Relaxed structures from a DFT study of interstitial Mn in NbO2 (I41/a)

They can include metastable forms and reference structures, such as a clean host or a free molecule. Learned potentials proposed many of the starting structures, and made any amorphous part.

A periodic cell (MnNb32O64, charge +4, net moment 1 μB), relaxed in DD-RSH-CAM with forces of up to 0.16 eV/Å left:
97
Lattice="-6.8629 -6.8629 -2.9952 -6.8629 6.8629 -2.9952 0 0 -11.981" pbc="T T T"
Nb -11.866 -1.434 -16.694
O -12.038 0.463 -16.284
Nb -8.652 -1.358 -15.004
O -10.203 1.734 -15.002
O -7.033 -5.156 -14.938
O -10.546 -1.604 -14.939
O -7.022 1.921 -14.769
O -6.678 5.008 -14.783
Nb -8.698 1.491 -13.672
Nb -8.546 -5.003 -13.624
Nb -5.12 -1.903 -13.612
O -12.091 0.258 -13.512
O -5.15 0.277 -13.45
O -4.996 3.238 -13.547
O -8.676 3.71 -13.517
O -5.167 -3.768 -13.434
O -8.597 -3.038 -13.405
Mn -6.841 3.454 -13.386
O -8.628 -0.416 -13.254
Nb -5.157 1.675 -12.166
Nb -1.909 -1.673 -12.148
O -7.25 1.937 -12.094
O -6.42 4.936 -12.092
O -7.234 -5.099 -11.961
O -10.638 -1.763 -11.969
O -6.571 -1.758 -11.965
O -9.982 1.702 -11.983
O -3.137 1.748 -11.986
O -3.778 -1.684 -11.931
Nb -11.888 1.71 -11.891
Nb -8.416 -1.827 -11.828
Nb -5.3 -5.092 -11.699
O -5.182 0.36 -10.648
O -8.661 -3.191 -10.483
O -8.598 -0.274 -10.548
O -12.06 0.228 -10.484
O -5.106 3.037 -10.528
O -5.205 -3.663 -10.415
O -1.663 -0.258 -10.442
Nb -8.577 1.702 -10.358
O -8.559 3.831 -10.442
Nb -5.134 4.94 -10.39
Nb -5.174 -1.589 -10.239
O -6.789 -1.683 -9.065
Nb -1.672 -1.623 -9.117
O -7.107 -5.166 -9.029
O -10.674 -1.71 -9.012
Nb -5.029 1.367 -8.955
O -3.138 1.635 -8.998
O -7.055 1.705 -9.025
O -10.072 1.793 -9.006
O -6.529 5.117 -9.016
Nb -8.722 -1.721 -8.865
O -3.622 -1.687 -8.948
Nb -5.201 -1.569 -7.695
O -11.987 0.39 -7.696
Nb -8.575 1.761 -7.662
O -5.188 -3.629 -7.541
O -8.593 -3.265 -7.516
O -8.554 -0.195 -7.481
O -5.165 3.024 -7.494
O -8.555 3.784 -7.538
Nb -5.179 4.91 -7.516
O -1.703 -0.375 -7.431
Nb -11.997 -1.564 -7.254
O -5.153 0.382 -7.278
Nb -1.756 1.631 -7.316
Nb -5.3 -5.128 -6.251
Nb -8.407 -1.744 -6.221
O -7.197 -5.107 -6.005
Nb -1.91 -1.779 -5.96
O -10.364 -1.662 -6.002
O -6.507 -1.741 -5.959
O -3.762 -1.739 -5.989
Nb -11.861 1.401 -6.017
O -9.985 1.677 -5.972
O -3.25 1.694 -6.002
O -7.213 1.758 -5.979
O -6.541 5.113 -5.982
Nb -8.473 5.168 -5.764
Nb -5.327 1.731 -5.718
O -8.529 -0.337 -4.683
Nb -1.726 1.61 -4.658
O -5.157 -3.821 -4.484
O -8.524 -2.994 -4.457
O -1.7 -0.381 -4.543
O -5.19 0.196 -4.461
O -8.572 3.657 -4.456
O -5.113 3.257 -4.43
Nb -8.514 -4.903 -4.327
Nb -5.17 -1.922 -4.325
Nb -8.591 1.612 -4.257
Nb -4.936 1.71 -3.127
O -3.629 -1.747 -3.044
O -3.042 1.704 -2.954
O -6.651 -1.681 -2.935
O -1.642 -0.174 -1.49

A periodic cell (MnNb32O64, charge +4, net moment 3 μB), relaxed in DD-RSH-CAM with forces of up to 0.23 eV/Å left:
97
Lattice="-6.8629 -6.8629 -2.9952 -6.8629 6.8629 -2.9952 0 0 -11.981" pbc="T T T"
Nb -11.862 -1.416 -16.7
O -12.041 0.469 -16.286
Nb -8.655 -1.361 -15.01
O -10.208 1.735 -15.003
O -7.026 -5.149 -14.937
O -10.549 -1.605 -14.946
O -7.027 1.876 -14.796
O -6.674 5.061 -14.817
Nb -8.702 1.473 -13.677
Nb -8.543 -4.989 -13.627
Nb -5.118 -1.917 -13.613
O -12.087 0.265 -13.507
O -5.137 0.261 -13.466
O -5.017 3.235 -13.546
O -8.658 3.717 -13.513
O -5.165 -3.775 -13.44
O -8.6 -3.031 -13.405
Mn -6.842 3.456 -13.405
O -8.632 -0.425 -13.259
Nb -1.915 -1.665 -12.154
Nb -5.143 1.635 -12.163
O -7.25 1.89 -12.082
O -6.422 4.979 -12.083
O -7.238 -5.097 -11.959
O -10.641 -1.763 -11.969
O -6.572 -1.76 -11.963
O -9.979 1.703 -11.987
O -3.133 1.749 -11.99
O -3.781 -1.684 -11.926
Nb -11.885 1.71 -11.889
Nb -8.419 -1.824 -11.823
Nb -5.305 -5.096 -11.695
O -5.178 0.349 -10.639
O -8.663 -3.187 -10.479
O -8.603 -0.275 -10.547
O -1.674 -0.242 -10.453
O -12.06 0.225 -10.486
O -5.107 3.03 -10.529
O -5.205 -3.664 -10.411
Nb -8.573 1.705 -10.364
O -8.557 3.84 -10.439
Nb -5.14 4.922 -10.401
Nb -5.178 -1.597 -10.227
O -6.792 -1.685 -9.063
Nb -1.683 -1.584 -9.105
O -7.108 -5.162 -9.022
O -10.676 -1.709 -9.018
O -3.137 1.634 -8.999
O -7.052 1.704 -9.026
O -10.068 1.796 -9.008
O -6.529 5.114 -9.016
Nb -8.724 -1.72 -8.864
O -3.627 -1.688 -8.937
Nb -5.031 1.362 -8.945
Nb -5.208 -1.572 -7.687
O -11.987 0.393 -7.701
Nb -8.572 1.76 -7.662
O -5.188 -3.628 -7.538
O -8.597 -3.267 -7.513
O -8.553 -0.195 -7.482
O -5.165 3.026 -7.487
O -8.552 3.783 -7.53
Nb -5.177 4.911 -7.524
O -1.713 -0.362 -7.413
Nb -11.99 -1.554 -7.261
O -5.153 0.38 -7.268
Nb -1.759 1.636 -7.311
Nb -5.297 -5.128 -6.253
Nb -8.402 -1.746 -6.225
O -7.192 -5.104 -6.007
Nb -1.909 -1.784 -5.95
O -10.36 -1.659 -6.003
O -6.506 -1.744 -5.952
O -3.761 -1.741 -5.986
Nb -11.859 1.404 -6.022
O -9.982 1.678 -5.972
O -3.252 1.697 -5.995
O -7.213 1.758 -5.979
O -6.539 5.115 -5.983
Nb -8.468 5.17 -5.764
Nb -5.33 1.734 -5.712
O -8.525 -0.341 -4.689
Nb -1.726 1.609 -4.653
O -5.155 -3.822 -4.486
O -8.526 -2.995 -4.463
O -1.701 -0.381 -4.536
O -5.186 0.189 -4.463
O -8.571 3.659 -4.453
O -5.115 3.26 -4.428
Nb -8.507 -4.901 -4.329
Nb -5.168 -1.925 -4.32
Nb -8.597 1.605 -4.259
Nb -4.93 1.705 -3.134
O -3.627 -1.753 -3.042
O -3.041 1.704 -2.951
O -6.653 -1.686 -2.934
O -1.644 -0.167 -1.495

A periodic cell (MnNb32O64, charge +3), relaxed in DD-RSH-CAM with forces of up to 0.12 eV/Å left:
97
Lattice="-6.8629 -6.8629 -2.9952 -6.8629 6.8629 -2.9952 0 0 -11.981" pbc="T T T"
Nb -11.913 -1.491 -16.687
O -12.051 0.435 -16.274
O -10.536 -1.603 -14.957
Nb -8.677 -1.336 -14.982
O -10.206 1.739 -15.004
O -7.053 -5.17 -14.945
O -7.009 1.879 -14.812
O -6.709 4.987 -14.798
Nb -8.664 1.531 -13.674
Nb -8.553 -4.948 -13.621
Nb -5.131 -1.902 -13.61
O -12.074 0.255 -13.494
O -4.899 3.227 -13.53
O -8.754 3.724 -13.488
O -5.175 -3.772 -13.435
O -8.569 -3.039 -13.408
O -5.159 0.337 -13.439
Mn -6.829 3.413 -13.373
O -8.575 -0.398 -13.256
Nb -1.9 -1.684 -12.157
Nb -5.223 1.784 -12.203
Nb -8.5 5.163 -12.171
O -7.215 1.912 -12.052
O -7.224 -5.115 -11.965
O -10.51 -1.75 -11.973
O -6.557 -1.74 -11.976
O -9.966 1.692 -11.964
O -3.161 1.745 -11.967
O -6.52 4.958 -12.037
O -3.783 -1.67 -11.938
Nb -11.866 1.712 -11.905
Nb -8.423 -1.788 -11.756
Nb -5.287 -5.094 -11.695
O -5.196 0.415 -10.679
O -8.611 -3.227 -10.468
O -8.573 -0.251 -10.526
O -12.052 0.232 -10.471
O -5.106 3.045 -10.517
O -5.193 -3.653 -10.403
O -1.67 -0.3 -10.435
O -8.578 3.793 -10.447
Nb -5.162 -1.552 -10.256
Nb -8.582 1.741 -10.325
Nb -5.128 4.971 -10.3
O -6.763 -1.659 -9.053
O -7.097 -5.188 -9.016
O -10.645 -1.705 -8.993
Nb -5.016 1.384 -8.978
O -3.124 1.633 -9
O -7.061 1.705 -8.994
O -10.08 1.777 -8.987
O -6.632 5.122 -8.999
Nb -8.742 -1.732 -8.898
O -3.578 -1.672 -8.928
Nb -5.184 -1.563 -7.709
O -12.003 0.389 -7.687
Nb -8.581 1.746 -7.64
Nb -5.158 4.925 -7.628
O -5.182 -3.634 -7.54
O -8.575 -3.26 -7.509
O -1.693 -0.41 -7.48
O -8.553 -0.218 -7.472
O -5.15 3.028 -7.499
O -8.591 3.771 -7.537
Nb -12.012 -1.573 -7.262
O -5.158 0.389 -7.303
Nb -1.737 1.592 -7.32
Nb -5.307 -5.125 -6.245
Nb -8.421 -1.755 -6.206
O -7.199 -5.115 -6.005
Nb -1.894 -1.781 -5.955
O -10.382 -1.666 -6.001
O -6.521 -1.742 -5.976
O -3.759 -1.731 -6.011
Nb -11.879 1.38 -6
O -10.003 1.658 -5.97
O -3.239 1.689 -6.011
O -7.214 1.759 -5.979
O -6.564 5.116 -5.988
Nb -8.443 5.162 -5.77
Nb -5.327 1.742 -5.745
O -8.524 -0.344 -4.676
Nb -1.729 1.604 -4.665
O -5.164 -3.826 -4.496
O -8.529 -3.003 -4.477
O -1.724 -0.382 -4.548
O -5.178 0.208 -4.482
O -8.6 3.648 -4.466
O -5.118 3.257 -4.45
Nb -8.539 -4.91 -4.324
Nb -5.167 -1.92 -4.326
Nb -8.596 1.606 -4.255
Nb -4.956 1.718 -3.133
O -6.642 -1.674 -2.955
O -3.645 -1.734 -3.038
O -3.043 1.697 -2.973
O -1.659 -0.177 -1.494

A periodic cell (MnNb32O64, charge +3, net moment 4 μB), relaxed in DD-RSH-CAM with forces of up to 0.17 eV/Å left:
97
Lattice="-6.8629 -6.8629 -2.9952 -6.8629 6.8629 -2.9952 0 0 -11.981" pbc="T T T"
Nb -11.889 -1.459 -16.709
O -12.053 0.446 -16.281
O -10.546 -1.609 -14.969
Nb -8.686 -1.366 -15.009
O -10.217 1.741 -15.002
O -7.031 -5.15 -14.943
O -6.685 5.125 -14.865
O -7.05 1.79 -14.842
Nb -8.694 1.434 -13.673
Nb -8.531 -4.892 -13.62
Nb -5.135 -1.924 -13.613
O -4.886 3.243 -13.554
O -5.167 -3.792 -13.459
O -12.065 0.258 -13.487
O -5.126 0.273 -13.471
O -8.57 -3.016 -13.437
Mn -6.829 3.384 -13.369
O -8.741 3.87 -13.443
O -8.588 -0.44 -13.269
Nb -1.925 -1.656 -12.157
Nb -5.116 1.648 -12.175
O -7.23 -5.122 -11.964
O -10.521 -1.76 -11.993
O -6.57 -1.747 -11.969
O -9.961 1.696 -11.987
O -7.268 1.794 -12.039
O -3.113 1.758 -11.984
O -6.565 5.069 -12.009
O -3.805 -1.667 -11.935
Nb -11.866 1.712 -11.924
Nb -5.292 -5.106 -11.693
Nb -8.442 -1.762 -11.727
O -5.182 0.371 -10.627
O -8.623 -3.246 -10.469
O -8.599 -0.248 -10.504
O -1.705 -0.248 -10.47
O -12.046 0.227 -10.48
O -5.119 3.034 -10.52
O -5.194 -3.65 -10.398
Nb -8.557 1.791 -10.361
O -8.59 3.805 -10.425
Nb -5.153 4.935 -10.322
Nb -5.184 -1.581 -10.232
Nb -1.693 -1.522 -9.121
O -7.091 -5.189 -9.013
O -10.663 -1.717 -8.998
O -6.776 -1.683 -9.02
O -3.122 1.639 -9.002
O -7.05 1.702 -9.016
O -10.073 1.754 -8.987
O -6.649 5.117 -9.015
Nb -8.76 -1.74 -8.946
O -3.592 -1.622 -8.899
Nb -5.02 1.382 -8.946
Nb -5.202 -1.568 -7.684
O -12.018 0.4 -7.693
Nb -8.575 1.713 -7.657
Nb -5.166 4.929 -7.639
O -5.168 -3.638 -7.541
O -8.573 -3.253 -7.507
O -1.706 -0.392 -7.457
O -8.536 -0.242 -7.49
O -5.154 3.031 -7.491
O -8.593 3.742 -7.514
Nb -12.012 -1.549 -7.271
O -5.167 0.391 -7.282
Nb -1.746 1.631 -7.307
Nb -5.274 -5.127 -6.253
Nb -8.418 -1.771 -6.213
O -7.178 -5.106 -6.015
O -10.364 -1.651 -6.026
O -6.517 -1.75 -5.967
O -3.757 -1.726 -6.017
Nb -11.859 1.395 -6.004
O -9.985 1.656 -5.982
O -3.241 1.688 -5.99
O -7.213 1.755 -5.971
O -6.562 5.117 -5.989
Nb -1.89 -1.815 -5.901
Nb -8.445 5.155 -5.76
Nb -5.33 1.744 -5.723
O -8.511 -0.353 -4.702
Nb -1.714 1.602 -4.66
O -5.148 -3.825 -4.502
O -8.524 -2.998 -4.502
O -1.72 -0.375 -4.542
O -5.177 0.201 -4.478
O -5.134 3.257 -4.426
O -8.598 3.647 -4.423
Nb -8.498 -4.919 -4.331
Nb -5.161 -1.917 -4.323
Nb -8.601 1.585 -4.25
Nb -4.915 1.715 -3.124
O -3.639 -1.754 -3.037
O -6.644 -1.69 -2.963
O -3.024 1.697 -2.978
O -1.679 -0.164 -1.499

A periodic cell (MnNb32O64, charge +2, net moment 1 μB), relaxed in DD-RSH-CAM with forces of up to 0.13 eV/Å left:
97
Lattice="-6.8629 -6.8629 -2.9952 -6.8629 6.8629 -2.9952 0 0 -11.981" pbc="T T T"
Nb -11.89 -1.403 -16.625
O -12.048 0.464 -16.5
O -7.121 -5.019 -14.956
O -10.575 -1.634 -14.976
Nb -8.662 -1.353 -15.013
O -10.204 1.65 -15.02
O -6.997 1.852 -14.821
O -6.609 5.016 -14.826
Nb -5.156 -1.83 -13.682
Nb -8.656 1.467 -13.687
Nb -8.547 -4.941 -13.528
O -12.058 0.174 -13.518
O -5.101 0.293 -13.476
O -4.957 3.229 -13.539
O -8.744 3.66 -13.541
O -8.596 -3.075 -13.409
Mn -6.845 3.442 -13.435
O -5.181 -3.791 -13.276
O -8.621 -0.446 -13.274
Nb -8.534 5.142 -12.196
Nb -1.944 -1.682 -12.096
Nb -5.108 1.68 -12.138
O -7.201 1.906 -12.128
O -6.504 4.972 -12.093
O -7.219 -5.145 -11.996
O -10.522 -1.801 -11.979
O -6.581 -1.75 -11.987
O -3.796 -1.696 -11.954
O -9.959 1.664 -12.004
O -3.023 1.734 -12.013
Nb -11.878 1.65 -11.894
Nb -5.275 -5.163 -11.709
Nb -8.439 -1.756 -11.7
O -5.177 0.324 -10.647
O -8.564 -0.259 -10.514
O -1.659 -0.289 -10.477
O -12.017 0.162 -10.468
O -5.094 3 -10.536
O -8.563 3.806 -10.514
O -5.18 -3.729 -10.439
O -8.61 -3.205 -10.437
Nb -8.566 1.902 -10.367
Nb -5.191 -1.622 -10.251
Nb -5.124 4.936 -10.316
O -7.023 -5.224 -9.034
O -10.693 -1.701 -8.987
O -6.764 -1.705 -9.008
O -3.586 -1.724 -8.965
Nb -5.046 1.339 -8.956
O -3.134 1.617 -9.035
O -10.057 1.739 -8.988
O -7.056 1.684 -9.038
O -6.643 5.132 -9.019
Nb -8.758 -1.711 -8.879
Nb -5.175 -1.607 -7.699
O -1.668 -0.394 -7.689
Nb -8.55 1.926 -7.654
Nb -5.173 4.887 -7.637
O -5.149 -3.695 -7.521
O -8.615 -3.239 -7.532
O -8.589 -0.192 -7.494
O -12.043 0.428 -7.47
O -5.181 2.991 -7.535
O -8.55 3.82 -7.524
Nb -12.024 -1.505 -7.338
O -5.202 0.351 -7.297
Nb -1.752 1.566 -7.266
Nb -8.403 -1.717 -6.262
Nb -5.233 -5.193 -6.234
O -7.172 -5.119 -6.014
O -10.485 -1.653 -6.006
O -6.54 -1.736 -5.986
O -3.704 -1.636 -6.003
Nb -1.849 -1.4 -5.982
O -3.336 1.711 -6.019
O -10.008 1.849 -5.973
O -7.218 1.756 -5.982
O -6.515 5.115 -5.981
Nb -5.292 1.743 -5.722
Nb -8.451 5.143 -5.733
O -5.132 -3.796 -4.689
O -8.608 -0.349 -4.713
Nb -1.718 1.559 -4.74
Nb -8.489 -4.913 -4.47
O -8.558 -3.026 -4.512
O -5.196 0.217 -4.424
O -5.136 3.279 -4.439
O -8.543 3.643 -4.417
Nb -5.133 -1.835 -4.267
O -1.661 -0.384 -4.318
Nb -8.585 1.594 -4.267
Nb -4.943 1.753 -3.124
Nb -5 -4.769 -2.997
O -6.733 -1.659 -2.973
O -3.55 -1.723 -3.01
O -3.016 1.705 -2.969
O -1.601 -0.195 -1.464

A periodic cell (MnNb32O64, charge +2, net moment 3 μB), relaxed in DD-RSH-CAM with forces of up to 0.17 eV/Å left:
97
Lattice="-6.8629 -6.8629 -2.9952 -6.8629 6.8629 -2.9952 0 0 -11.981" pbc="T T T"
Nb -11.883 -1.369 -16.64
O -12.043 0.488 -16.498
O -7.118 -5.017 -14.959
O -10.584 -1.617 -14.97
Nb -8.675 -1.361 -15.026
O -10.21 1.664 -15.018
O -7.008 1.762 -14.864
Nb -5.16 -1.843 -13.687
Nb -8.668 1.424 -13.681
Nb -8.543 -4.929 -13.526
O -12.055 0.189 -13.51
O -5.085 0.269 -13.484
O -4.836 3.222 -13.524
O -8.731 3.706 -13.524
O -8.603 -3.073 -13.42
Mn -6.773 3.37 -13.447
O -5.188 -3.791 -13.277
O -8.633 -0.471 -13.274
Nb -5.093 1.662 -12.163
Nb -1.961 -1.676 -12.088
O -7.226 1.784 -12.075
O -6.519 5.026 -12.083
O -7.222 -5.141 -11.992
O -10.531 -1.807 -11.991
O -6.589 -1.748 -11.98
O -3.814 -1.69 -11.954
O -9.957 1.666 -12.01
O -3.014 1.717 -12.018
Nb -11.879 1.657 -11.893
Nb -5.276 -5.152 -11.7
Nb -8.453 -1.759 -11.694
O -5.18 0.333 -10.644
O -8.589 -0.286 -10.501
O -1.678 -0.271 -10.48
O -12.02 0.158 -10.476
O -5.106 2.996 -10.549
O -8.568 3.809 -10.513
O -5.177 -3.715 -10.431
O -8.616 -3.207 -10.434
Nb -8.559 1.91 -10.38
Nb -5.141 4.924 -10.334
Nb -5.204 -1.617 -10.25
Nb -1.717 -1.666 -9.18
O -7.023 -5.215 -9.031
O -10.699 -1.714 -9.002
O -6.768 -1.71 -9.012
O -3.138 1.624 -9.034
O -10.053 1.735 -8.989
O -7.052 1.686 -9.048
O -6.655 5.136 -9.034
Nb -8.771 -1.718 -8.863
O -3.597 -1.7 -8.941
Nb -5.048 1.342 -8.95
Nb -5.192 -1.609 -7.687
O -1.674 -0.378 -7.676
Nb -8.546 1.923 -7.659
Nb -5.182 4.89 -7.651
O -5.146 -3.691 -7.519
O -8.619 -3.247 -7.524
O -8.584 -0.186 -7.503
O -12.03 0.439 -7.477
O -5.186 2.993 -7.536
O -8.551 3.821 -7.527
Nb -12.021 -1.492 -7.34
O -5.21 0.354 -7.296
Nb -1.757 1.579 -7.258
Nb -8.402 -1.716 -6.262
Nb -5.221 -5.193 -6.236
O -7.164 -5.124 -6.014
O -6.537 -1.735 -5.982
O -10.473 -1.626 -6.016
O -3.709 -1.635 -6.008
Nb -1.854 -1.408 -5.968
O -3.337 1.717 -6.016
O -7.216 1.76 -5.977
O -10.006 1.855 -5.975
O -6.512 5.115 -5.977
Nb -5.298 1.749 -5.723
Nb -8.448 5.138 -5.726
O -5.129 -3.79 -4.696
O -8.6 -0.346 -4.719
Nb -1.714 1.556 -4.736
Nb -8.477 -4.914 -4.469
O -8.564 -3.03 -4.514
O -5.18 0.217 -4.438
O -5.145 3.268 -4.422
O -8.543 3.642 -4.398
Nb -5.136 -1.836 -4.269
O -1.656 -0.389 -4.314
Nb -8.585 1.588 -4.262
Nb -4.912 1.734 -3.12
Nb -4.995 -4.759 -3.001
O -6.737 -1.662 -2.971
O -3.549 -1.73 -3.01
O -2.996 1.682 -2.974
O -6.586 5.095 -2.888
O -1.61 -0.198 -1.464

A periodic cell (MnNb32O64, charge +1), relaxed in DD-RSH-CAM with forces of up to 0.11 eV/Å left:
97
Lattice="-6.8629 -6.8629 -2.9952 -6.8629 6.8629 -2.9952 0 0 -11.981" pbc="T T T"
Nb -11.898 -1.407 -16.62
O -12.035 0.458 -16.483
O -7.031 -5.039 -14.96
O -10.578 -1.623 -14.963
Nb -8.659 -1.365 -14.998
O -10.199 1.652 -15.02
O -6.998 1.871 -14.816
O -6.602 4.993 -14.813
Nb -5.147 -1.817 -13.683
Nb -8.658 1.488 -13.691
Nb -8.553 -4.972 -13.625
O -8.75 3.633 -13.556
O -12.058 0.177 -13.508
O -5.146 0.32 -13.477
O -4.886 3.24 -13.506
O -8.588 -3.078 -13.421
Mn -6.815 3.404 -13.396
O -5.153 -3.772 -13.27
O -8.618 -0.441 -13.267
Nb -5.218 1.777 -12.209
Nb -8.496 5.083 -12.207
Nb -1.909 -1.695 -12.079
O -7.204 1.889 -12.083
O -6.477 4.943 -12.077
O -7.189 -5.139 -11.993
O -10.515 -1.811 -11.975
O -6.569 -1.748 -11.996
O -3.772 -1.677 -11.964
O -9.967 1.662 -11.991
O -3.161 1.726 -11.985
Nb -11.881 1.661 -11.886
Nb -5.298 -5.153 -11.703
Nb -8.431 -1.78 -11.722
O -5.202 0.376 -10.698
O -8.563 -0.273 -10.524
O -1.637 -0.302 -10.47
O -12.016 0.165 -10.469
O -5.124 3.009 -10.535
O -8.568 3.795 -10.52
O -5.176 -3.712 -10.433
O -8.6 -3.209 -10.44
Nb -5.172 -1.59 -10.276
Nb -8.596 1.876 -10.329
Nb -5.12 4.951 -10.311
O -7.022 -5.226 -9.037
O -10.681 -1.704 -8.986
O -6.749 -1.69 -9.033
O -3.573 -1.726 -8.993
Nb -5.029 1.346 -8.992
O -3.158 1.606 -9.008
O -10.07 1.729 -8.971
O -7.081 1.678 -9.015
O -6.643 5.133 -9.013
Nb -8.744 -1.714 -8.873
Nb -5.159 -1.594 -7.723
O -1.648 -0.412 -7.698
Nb -8.567 1.926 -7.639
Nb -5.168 4.897 -7.634
O -5.148 -3.678 -7.524
O -8.607 -3.247 -7.533
O -8.586 -0.206 -7.486
O -12.039 0.415 -7.482
O -5.189 3.001 -7.533
O -8.558 3.825 -7.516
Nb -12.02 -1.497 -7.333
O -5.205 0.356 -7.321
Nb -1.747 1.55 -7.274
Nb -5.291 -5.184 -6.232
Nb -8.398 -1.731 -6.246
O -7.169 -5.119 -6.009
O -10.491 -1.661 -6.009
O -6.533 -1.735 -5.993
O -3.701 -1.627 -6.01
Nb -1.844 -1.397 -5.992
O -3.337 1.706 -6.03
O -9.997 1.823 -5.966
O -7.218 1.751 -5.983
O -6.517 5.119 -5.986
Nb -5.292 1.748 -5.744
Nb -8.445 5.148 -5.731
O -5.108 -3.783 -4.689
O -8.607 -0.362 -4.702
Nb -1.723 1.558 -4.736
O -8.57 -3.027 -4.504
O -5.15 3.272 -4.47
Nb -8.536 -4.926 -4.352
O -5.206 0.23 -4.44
O -8.544 3.643 -4.424
Nb -5.128 -1.827 -4.274
O -1.657 -0.386 -4.322
Nb -8.588 1.587 -4.264
Nb -4.938 1.755 -3.123
Nb -5.006 -4.746 -2.991
O -6.725 -1.651 -2.978
O -3.547 -1.707 -3.01
O -3.045 1.694 -2.982
O -1.6 -0.195 -1.464

A periodic cell (MnNb32O64, charge +1, net moment 4 μB), relaxed in DD-RSH-CAM:
97
Lattice="-6.8629 -6.8629 -2.9952 -6.8629 6.8629 -2.9952 0 0 -11.981" pbc="T T T"
Nb -11.882 -1.367 -16.638
O -12.018 0.481 -16.482
O -7.004 -5.044 -14.956
O -10.587 -1.623 -14.963
Nb -8.673 -1.381 -15.02
O -10.21 1.665 -15.019
O -7.022 1.76 -14.867
Nb -5.159 -1.841 -13.689
Nb -8.681 1.418 -13.685
Nb -8.53 -4.938 -13.63
O -12.052 0.189 -13.5
O -5.109 0.262 -13.496
O -4.851 3.228 -13.525
Mn -6.785 3.365 -13.464
O -8.737 3.709 -13.535
O -8.594 -3.064 -13.432
O -5.158 -3.78 -13.271
O -8.637 -0.474 -13.272
Nb -5.129 1.649 -12.174
Nb -1.959 -1.671 -12.074
O -7.252 1.79 -12.076
O -6.52 5.028 -12.088
O -7.193 -5.135 -11.991
O -10.534 -1.818 -11.991
O -6.584 -1.754 -11.981
O -3.811 -1.675 -11.954
O -9.963 1.666 -12.006
O -3.11 1.715 -12.005
Nb -11.881 1.66 -11.888
Nb -5.298 -5.153 -11.693
Nb -8.449 -1.779 -11.712
O -5.208 0.33 -10.643
O -8.59 -0.306 -10.512
O -1.678 -0.252 -10.484
O -12.016 0.154 -10.476
O -5.133 3.001 -10.539
O -8.572 3.817 -10.52
O -5.171 -3.708 -10.423
O -8.614 -3.207 -10.435
Nb -8.567 1.911 -10.372
Nb -5.206 -1.616 -10.251
Nb -5.145 4.919 -10.336
Nb -1.715 -1.666 -9.187
O -7.022 -5.212 -9.031
O -10.692 -1.724 -9.006
O -6.765 -1.713 -9.012
Nb -5.031 1.344 -8.959
O -3.162 1.621 -9.011
O -10.047 1.728 -8.991
O -7.071 1.684 -9.041
O -6.658 5.138 -9.032
Nb -8.77 -1.718 -8.856
O -3.593 -1.694 -8.946
Nb -5.192 -1.606 -7.691
O -1.667 -0.375 -7.681
Nb -8.555 1.924 -7.657
Nb -5.183 4.896 -7.651
O -5.134 -3.682 -7.521
O -8.615 -3.251 -7.525
O -8.578 -0.192 -7.501
O -12.007 0.427 -7.494
O -5.196 2.999 -7.529
O -8.554 3.832 -7.515
Nb -12.013 -1.485 -7.34
O -5.219 0.359 -7.301
Nb -1.752 1.581 -7.262
Nb -8.398 -1.726 -6.254
Nb -5.26 -5.192 -6.235
O -7.144 -5.12 -6.014
O -6.53 -1.737 -5.985
O -10.471 -1.633 -6.016
O -3.706 -1.623 -6.017
Nb -1.848 -1.403 -5.967
O -3.335 1.716 -6.017
O -9.987 1.832 -5.972
O -7.214 1.762 -5.971
O -6.517 5.116 -5.975
Nb -5.295 1.752 -5.723
Nb -8.446 5.139 -5.718
O -5.093 -3.779 -4.701
O -8.596 -0.357 -4.717
Nb -1.712 1.56 -4.724
O -8.561 -3.023 -4.513
Nb -8.49 -4.918 -4.354
O -5.187 0.219 -4.442
O -5.15 3.269 -4.427
O -8.546 3.65 -4.393
Nb -5.131 -1.832 -4.276
O -1.652 -0.388 -4.308
Nb -8.592 1.575 -4.262
Nb -4.886 1.736 -3.119
Nb -4.989 -4.733 -2.999
O -6.731 -1.66 -2.976
O -3.548 -1.722 -3.008
O -3.009 1.679 -2.981
O -6.585 5.11 -2.892
O -1.607 -0.195 -1.471
